Computed values

CsFeIO6 in P312, no. 149 by hybrid DFT (HSE06) -> calculated minimum vertical gap between the valence and conduction bands 1.50 eV, calculated electronic band gap Eg with SOC included 1.50 eV
TlScSnCl6 in P312 by hybrid DFT (HSE06) -> calculated minimum vertical gap between the valence and conduction bands 4.15 eV, calculated electronic band gap Eg with SOC included 3.91 eV, calculated direct band gap with SOC 4.05 eV
C10H10CdCl2N2S2 in C2/c, no. 15 by r2SCAN+rVV10 -> calculated minimum vertical gap between the valence and conduction bands 2.66 eV
Al2BBiO6 in C2/c, no. 15 by hybrid DFT (HSE06) -> calculated minimum vertical gap between the valence and conduction bands 4.68 eV, calculated electronic band gap Eg with SOC included 4.13 eV, calculated direct band gap with SOC 4.13 eV
SrTaF7 (strontium tantalum fluoride) in P2_1/m, no. 11 by hybrid DFT (HSE06) -> calculated minimum vertical gap between the valence and conduction bands 7.98 eV, calculated electronic band gap Eg with SOC included 7.87 eV, calculated direct band gap with SOC 7.94 eV
LiV2(PO4)3 in P21/c by hybrid DFT (HSE06) -> calculated minimum vertical gap between the valence and conduction bands 2.72 eV
Y2AgAuSe4 in P-6m2 by hybrid DFT (HSE06) -> calculated minimum vertical gap between the valence and conduction bands 2.37 eV, calculated electronic band gap Eg with SOC included 2.13 eV, calculated direct band gap with SOC 2.17 eV
CCrF5O3Sr2 in P2_1/c, no. 14 by r2SCAN+U -> calculated minimum vertical gap between the valence and conduction bands 4.19 eV
K3Y(AsO4)2 in P-3m1 by hybrid DFT (HSE06) -> calculated minimum vertical gap between the valence and conduction bands 5.97 eV, calculated electronic band gap Eg with SOC included 5.87 eV
gamma-lithium iodate by hybrid DFT (HSE06) -> calculated minimum vertical gap between the valence and conduction bands 5.32 eV, calculated electronic band gap Eg with SOC included 5.23 eV, calculated direct band gap with SOC 5.23 eV; vs experiment: LiIO3 (P63): band gap = 4.0 eV (298 K)
CsRb2CdH5 (cesium rubidium cadmium hydride) in I4/mcm, no. 140 by hybrid DFT (HSE06) -> calculated minimum vertical gap between the valence and conduction bands 3.78 eV, calculated electronic band gap Eg with SOC included 3.78 eV
Li2CdO2 (lithium cadmium oxide) in P-3m1, no. 164 by DFT (r2SCAN) -> calculated minimum vertical gap between the valence and conduction bands 2.93 eV
NaAlTe2 (sodium aluminum telluride) in I4/mcm, no. 140 by hybrid DFT (HSE06) -> calculated minimum vertical gap between the valence and conduction bands 2.04 eV, calculated electronic band gap Eg with SOC included 1.92 eV, calculated direct band gap with SOC 2.03 eV
LiInCl4 (lithium indium chloride) in C2/m, no. 12 by hybrid DFT (HSE06) -> calculated minimum vertical gap between the valence and conduction bands 4.57 eV, calculated electronic band gap Eg with SOC included 4.56 eV
BaC2Ca2F2O6 in Cmcm, no. 63 by hybrid DFT (HSE06) -> calculated minimum vertical gap between the valence and conduction bands 6.85 eV, calculated electronic band gap Eg with SOC included 6.77 eV
ZnO (zinc oxide) in Pbca, no. 61 by hybrid DFT (HSE06) -> calculated minimum vertical gap between the valence and conduction bands 2.56 eV, calculated electronic band gap Eg with SOC included 2.55 eV; vs experiment: ZnO (P63mc): band gap = 3.2 eV (bulk), band gap = 3.4 eV
La2AcO4Br in P4/mmm by hybrid DFT (HSE06) -> calculated minimum vertical gap between the valence and conduction bands 4.07 eV, calculated electronic band gap Eg with SOC included 3.71 eV, calculated direct band gap with SOC 3.93 eV
B2MgO6Pb in R-3, no. 148 by hybrid DFT (HSE06) -> calculated minimum vertical gap between the valence and conduction bands 3.84 eV, calculated electronic band gap Eg with SOC included 3.60 eV, calculated direct band gap with SOC 3.86 eV
Ag5Br2PSe4 in Amm2, no. 38 by hybrid DFT (HSE06) -> calculated minimum vertical gap between the valence and conduction bands 1.97 eV, calculated electronic band gap Eg with SOC included 1.85 eV
GeLi2S4Zr in P2/m, no. 10 by DFT (r2SCAN) -> calculated minimum vertical gap between the valence and conduction bands 0.29 eV
TlMnMoF6 in P-31c by hybrid DFT (HSE06) -> calculated minimum vertical gap between the valence and conduction bands 4.11 eV
PbNpO2(TeO3)2 in C2/m by hybrid DFT (HSE06) -> calculated minimum vertical gap between the valence and conduction bands 3.06 eV
Ba3Fe2IrO9 in P63mc by hybrid DFT (HSE06) -> calculated minimum vertical gap between the valence and conduction bands 1.81 eV
Ba4AgGaS6 (barium silver gallium sulfide) in P2_1/c, no. 14 by hybrid DFT (HSE06) -> calculated minimum vertical gap between the valence and conduction bands 2.88 eV, calculated electronic band gap Eg with SOC included 2.88 eV